Calculated properties

RbTbSe2 (space group R-3m) by LDA -> formation energy from the elements -1.77 eV atom⁻¹
chalcopyrite AgInSe2 by rev-vdW-DF2 -> atomic volume 28.3 A^3/atom; vs experimental value: volume 27.00 Å³/atom (diffraction)
Br2Mg (space group P-3m1) by HSE06+D3 -> theoretical bandgap energy 5.63 eV; vs experimental value: band gap 8.2 eV
Ba2InSbSe5 (space group Cmc21) by rVV10 -> atomic volume 31.1 A^3/atom; vs experimental value: volume 29.56 Å³/atom (153 K, diffraction)
SrGeO3 (space group Pm-3m) by RPBE -> shear modulus of a randomly oriented polycrystal 107 GPa, polycrystalline elastic modulus E 257 GPa, ν_iso 0.198, elastic stiffness constant C11 248 GPa, elastic stiffness constant C12 88.5 GPa, elastic stiffness constant C13 88.5 GPa
gray As (space group R-3m) by r²SCAN+rVV10 -> a 3.760 Å, lattice parameter c 10.750 Å; vs experimental value: a = 3.761, c = 10.541 Å (x-ray analysis)
AsCV2 (space group P63/mmc) by optB86b-vdW -> longitudinal sound speed cl 7.46 km s⁻¹, shear sound velocity 4.26 km s⁻¹, Debye temperature θD 615 K; vs experimental value: Debye temperature 444 K (211 MAX phase, calorimetric)
orthorhombic GeN2Zn (space group Pna21), on the r2SCAN structure by HISS -> theoretical smallest direct gap 4.11 eV; vs experimental value: band gap 3.3 eV (orthorhombic)
CsCl-type FeTi by PBE -> elastic stiffness constant C33 386 GPa, elastic stiffness constant C44 75.9 GPa, elastic stiffness constant C66 75.9 GPa; vs experimental value: C44 74.9 GPa (B2 (CsCl type), ultrasonic resonance and velocity)
cubic Hf3N4 (space group I-43d) by HSE06+D3 -> a 6.625 Å; vs experimental value: a = 6.702 Å (powder)
GdO3Sc (space group Pnma) by BLYP -> formation energy from the elements -3.64 eV atom⁻¹
hexagonal MnO3Y (space group P63cm), on the r2SCAN+U structure by PBE0 -> theoretical smallest direct gap 3.35 eV; vs experimental value: optical gap 1.28 eV (hexagonal, single crystal, 298 K, absorption edge)
antifluorite Mg2Pb by vdW-DF-cx -> atomic volume 26.9 A^3/atom; vs experimental value: volume 26.62 Å³/atom (diffraction)
Rh2Si (space group Pnma) by r²SCAN-L -> total magnetic moment per atom 0.00 μB per atom
Y2Mo4O15 (space group P21/c) by r²SCAN -> formation energy from the elements -2.60 eV atom⁻¹
Ba5Ta4O15 (space group P-3m1) by HSE06+D3 -> theoretical smallest direct gap 4.61 eV
AgBiCl6Cs2 double perovskite (space group Fm-3m) by rVV10 -> atomic volume 31.6 A^3/atom; vs experimental value: volume 31.43 Å³/atom (293 K, diffraction)
half-Heusler CoHfSb by vdW-DF2 -> atomic volume 20.0 A^3/atom
MnPSe3 (space group R-3), on the r2SCAN+rVV10 structure by G0W0 from r²SCAN -> theoretical bandgap energy 2.61 eV; vs experimental value: band gap 2.29 eV (295 K, optical transmission)
As2Fe2Sr (space group I4/mmm) by optB86b-vdW -> a 3.901 Å, lattice parameter c 12.022 Å; vs experimental value: a = 3.928, c = 12.392 Å (tetragonal ThCr2Si2-type (122), powder X-ray diffraction)
hcp Tb by PBEsol, at 300 K with vibrations, on the crystal relaxed again in that -> atomic volume 30.6 A^3/atom; vs experimental value: volume 32.13 Å³/atom (diffraction)
CrF2 (space group P21/c) by r²SCAN+U -> theoretical bandgap energy 1.97 eV
GdC2 (space group I4/mmm) by r²SCAN0 -> site-resolved spin magnetic moment of Gd 7.00 μ_B
TmNi2B2C (space group I4/mmm) by HSEsol -> atomic volume 10.2 A^3/atom
CaTiSiO5 (space group C2/c) by BEEF-vdW -> formation energy from the elements -3.07 eV atom⁻¹; vs experimental value: CaTiSiO5 (titanite, P21/c): formation enthalpy -2596.7 kJ/mol (298.15 K)
chalcopyrite CdGeP2 (space group I-42d) by HSE06+D3 -> atomic volume 21.6 A^3/atom; vs experimental value: volume 22.15 Å³/atom (diffraction)
Cl2Hg (space group Pnma) by PBEsol (remark: it relaxed far from the starting structure) -> a 13.700 Å, lattice parameter b 6.160 Å, lattice parameter c 3.995 Å; vs experimental value: a = 12.776, b = 5.986, c = 4.333 Å (on the paper's own axes)
huntite-type Al3B4O12Y by r²SCANh -> Debye temperature θD 799 K; vs experimental value: Debye temperature 820 K (calorimetric, approximate value, from 1.5-25 K data, specific heat)
geikielite (MgO3Ti) by PBE (remark: without LO-TO splitting) -> highest phonon wavenumber at q = 0 (without LO–TO splitting) 689 cm⁻¹; vs experimental value: highest zone-centre phonon 714 cm⁻¹ (powder, 293 K, Raman spectroscopy)
zinc-blende BeS (space group F-43m) by revPBE -> theoretical smallest direct gap 5.64 eV
1T-TiSe2 (space group P-3m1) by PBE+D3 (remark: the same as without the splitting, since it is a metal in PBE+D3) -> frequency of the highest optical mode at Γ with LO–TO splitting 311 cm⁻¹
CsCl-type BrCs (space group Pm-3m) by RPBE -> static dielectric constant κ 15.8; vs experimental value: static permittivity 6.45 (CsCl structure, 75 K)